DFT results

With MACE-MPA-0 (machine-learned potential), we obtain for ClNaO2 in C2/c (+1% uniaxial strain along [001]) an E_strain of 0.183 meV/atom and an axial stress under uniaxial loading (tensile positive) of 0.370 GPa.

With r2SCAN+SOC, we obtain for AsCTiW in P63mc a formation energy of -0.56 eV per atom.

Calculations on ordered KNa0.5Li0.5S in P-4m2 with GGA-PBEsol yield a static dielectric constant of 9.8.

With r²SCAN, we obtain for CCrNTi in R3m (at 7.5 GPa) a magnetic moment of 0.62 μB per atom.

With r²SCAN, we obtain for AgMgPdZr in F-43m a density of 7.561 g/cc, an avg. NN distance r_NN of 2.865 Å, a cell parameter a of 6.617 Å and a mean Pd-site bond distance (CN = 8) of 2.865 Å.

Calculations on FeMnNi4Pt2 in C222 with r²SCAN yield an avg. distance from Mn to its 12 NNs of 2.606 Å.

Calculations on Al3As2Bi in Imm2 with N12 yield a VRH shear modulus G of 35.27 GPa, an E_VRH of 88.88 GPa, a Voigt-Reuss-Hill Poisson ratio ν_VRH of 0.260, a polycrystalline P-wave velocity of 4.733 km/s and a v_t (polycrystal) of 2.695 km/s.

Calculations on hexagonal GePd2 with OFR2 yield a density of states within about 0.2 eV of the Fermi energy of 0.248 states/eV per atom.

Calculations on Ba3O4Sn in I4/mmm with HSE06 (remark: without LO-TO splitting) yield a highest-frequency Γ mode without LO–TO splitting of 509 cm⁻¹.

Calculations on Ba2Br5 in Ibam (-1.5% biaxial strain in the (001) plane) with rev-vdW-DF2 yield an E_strain of 2.729 meV/atom and an average in-plane stress (tensile positive) of -0.901 GPa.

With r²SCAN, we obtain for V4Ir in C2/m a formation energy of -0.37 eV per atom.

Calculations on Ag2Al3Co in P4/mmm with GGA-PBEsol yield an elastic constant C13 of 112.4 GPa, an elastic constant C33 of 141.0 GPa, an elastic constant C44 of 69.61 GPa, a maximum atom-resolved spin moment of 0.591 μB, a Voigt-Reuss-Hill Poisson ratio ν_VRH of 0.323 and a polycrystalline P-wave velocity of 5.383 km/s.

With rVV10, we obtain for Ge2S2Se4Zr in C2 a density of 4.760 g/cc, an avg. NN distance r_NN of 2.565 Å, a cell parameter a of 6.499 Å, a b lattice parameter of 11.28 Å, a cell length c of 5.877 Å and a conventional-cell β of 93.02 °.

Calculations on tungsten dioxide in Fm-3m (-0.5% biaxial strain in the (001) plane) with PET-MAD-S 1.6 (machine-learned potential) yield a lowest ω_opt(Γ) (< 0 if imaginary) of 414.0 cm⁻¹.

With rVV10, we obtain for Co2CrS4 in P-42m a K_0 of 37 GPa.

Calculations on CaCuNiP2 in I-4m2 with optB88-vdW yield a formation energy of -0.74 eV per atom.

With PBEsol+DMFT, we obtain for MgTi2Ir in Fm-3m (on the lattice of MgSc2Ir) a maximum dynamically screened moment of a d shell in the paramagnetic state of 0.363 μB, an instantaneous d-shell moment (maximum over sites) of 1.716 μB and a quasiparticle mass renormalization of 1.332.

With LDA, we obtain for Cl6Rb3Sc in R-3 (remark: doubtful: it includes the strain energy of another functional's geometry) a formation energy of -2.24 eV per atom.

Calculations on alpha-Sn in Fd-3m (+2% biaxial strain in the (111) plane) with optB88-vdW yield a V/N of 37.6 A^3/atom. As measured, unstrained Sn (Fd-3m) has a volume of 34.19 Å³/atom (diffraction).

With AM05, we obtain for ordered ZnS0.5Te0.5 in C2 a V/N of 24.1 A^3/atom.

Calculations on Li2Ti in P6/mmm with MACE-MPA-0 (machine-learned potential) yield an elastic constant C44 of 7.72 GPa, a Voigt-Reuss-Hill Poisson ratio ν_VRH of 0.280, a polycrystalline P-wave velocity of 4.926 km/s, a v_t (polycrystal) of 2.721 km/s and a Debye temperature Θ_D from the average sound velocity of 349.9 K.

Calculations on In2Ga4P3As3 in P3m1 with GGA-PBEsol yield a lowest ω_opt(Γ) (< 0 if imaginary) of 35.06 cm⁻¹, an average lattice thermal conductivity at 300 K of 17.11 W/m·K, a κ_L perpendicular to c at 300 K of 19.63 W/m·K and an isotropic average of the lattice thermal conductivity tensor at 300 K in the absence of isotopic disorder of 17.35 W/m·K.

With r²SCAN, we obtain for YPdAl5 in P4/mmm a ρ_ab (phonon-limited, 300 K) of 9.715 μΩ-cm, a phonon contribution to the c-axis resistivity at 300 K of 23.90 μΩ-cm, a λ of 0.291 and an electron MFP at 300 K of 14.55 nm.

Calculations on AgH6Rb2Rh in P-3m1 (-3% biaxial strain in the (0001) plane) with r²SCAN yield an E_strain of 4.626 meV/atom and an average in-plane stress (tensile positive) of -1.622 GPa.